Simulation summary

crystal	space group	case	measured	method	result
RuSi4P4	P1, no. 1	Pb(P) (site 2 of 4), substituted fraction x = 1/16	undoped RuSi4P4 (P1): optical gap 1.9 eV (at an unstated temperature, by diffuse reflectance)	r2SCANh	calculated widest band gap in the vicinity of the Fermi level 0.908 eV; calculated HOMO-LUMO energy gap ΔEHL 0.505 eV; total magnetization of the cell 0.998 μB; largest local magnetic moment (spin contribution) 0.212 μB
Ca2MgO3	Immm	S substituting for O (site 2 of 2), 1 in 15	-	DFT-LDA	calculated widest band gap in the vicinity of the Fermi level 3.625 eV; calculated HOMO-LUMO energy gap ΔEHL 3.625 eV